Simulation summary

HgO2Tl2 in Pbam, No. 55 by HSE => computed minimum vertical gap between the valence and conduction bands 1.21 eV
Rh2O3 in R-3c by HSE => computed minimum vertical gap between the valence and conduction bands 2.72 eV [experiment: Rh2O3 (III, Pbca): band gap 1.2 eV]
barium titanium selenide (BaTiSe3) in P63mc, No. 186 by HSE => computed minimum vertical gap between the valence and conduction bands 0.09 eV [experiment: BaTiSe3 (P31c): band gap 0.2 eV (lowest absorption edge in polarised infrared transmission)]
Be3CN2O2 in P-4m2, No. 115 by GGA-PBE => computed minimum vertical gap between the valence and conduction bands 3.03 eV